First-principles data

compound & space group & system & theory & result & experimental value \\
\hline
ordered FeCoSi₀.₂₅Ge₀.₇₅ & No. 8 & - & PET-OMat-S (machine-learned potential) & shear modulus (Hill average) 56.47 GPa; Young's modulus (Hill average) 151.1 GPa; highest zone-centre vibration of the computed cell 365.1 cm⁻¹; energy relative to the Pm order -1.729 meV/atom; Poisson's ratio (Hill average) 0.338; longitudinal speed of sound in a polycrystal 5.250 km/s & - \\
InB₃PBi₃ & No. 25 & - & PET-OMAD-S (machine-learned potential) & shear modulus (Hill average) 37.30 GPa; Young's modulus (Hill average) 94.74 GPa; Poisson's ratio (Hill average) 0.270; longitudinal speed of sound in a polycrystal 3.827 km/s; transverse speed of sound in a polycrystal 2.148 km/s; elastic Debye temperature 259.3 K & - \\
intermetallic Ti₃MoGa₂ & No. 65 & - & SevenNet-l3i5 (machine-learned potential) & shear modulus (Hill average) 24.99 GPa; Young's modulus (Hill average) 70.22 GPa; Poisson's ratio (Hill average) 0.405; longitudinal speed of sound in a polycrystal 4.858 km/s; transverse speed of sound in a polycrystal 1.940 km/s; elastic Debye temperature 260.8 K & - \\
ordered Ba₀.₅Sr₀.₅Cd & No. 160 & at the lattice parameters of BaSrZn₂ & MACE-MPA-0 (machine-learned potential) & shear modulus (Hill average) 7.28 GPa; Young's modulus (Hill average) 19.97 GPa; elastic constant C11 48.28 GPa; elastic constant C12 35.61 GPa; elastic constant C13 19.18 GPa; elastic constant C33 22.87 GPa & - \\
AlZnSbSe & No. 160 & - & MACE-MPA-0 (machine-learned potential) & shear modulus (Hill average) 22.22 GPa; Young's modulus (Hill average) 57.89 GPa; elastic constant C11 79.93 GPa; elastic constant C12 33.62 GPa; elastic constant C13 28.64 GPa; elastic constant C33 98.90 GPa & - \\
CuGaSnSe₄ (copper gallium tin selenide) & No. 74 & - & PET-OMat-S (machine-learned potential) & shear modulus (Hill average) 23.37 GPa; Young's modulus (Hill average) 61.90 GPa; Poisson's ratio (Hill average) 0.324; longitudinal speed of sound in a polycrystal 3.950 km/s; transverse speed of sound in a polycrystal 2.015 km/s; elastic Debye temperature 235.0 K & - \\
BiCu₂NdO₂Se₂ & No. 99 & - & MACE-MPA-0 (machine-learned potential) & shear modulus (Hill average) 29.03 GPa; Young's modulus (Hill average) 77.45 GPa; elastic constant C11 143.8 GPa; elastic constant C12 52.35 GPa; elastic constant C13 55.37 GPa; elastic constant C33 96.77 GPa & - \\
rock-salt hafnium(IV) carbide & No. 225 & - & MACE-MPA-0 (machine-learned potential) & shear modulus (Hill average) 205.0 GPa; Young's modulus (Hill average) 496.9 GPa; elastic constant C11 570.0 GPa; elastic constant C12 146.5 GPa; elastic constant C44 200.5 GPa; Poisson's ratio (Hill average) 0.212 & shear modulus = 195 GPa (B1 NaCl, 298 K), Young's modulus = 428 GPa (nanoindentation), C11 = 500 GPa, C12 = 114 GPa (B1 NaCl, 298 K), C44 = 180 GPa, Poisson's ratio = 0.166 (polycrystal, 95% dense, 298 K) \\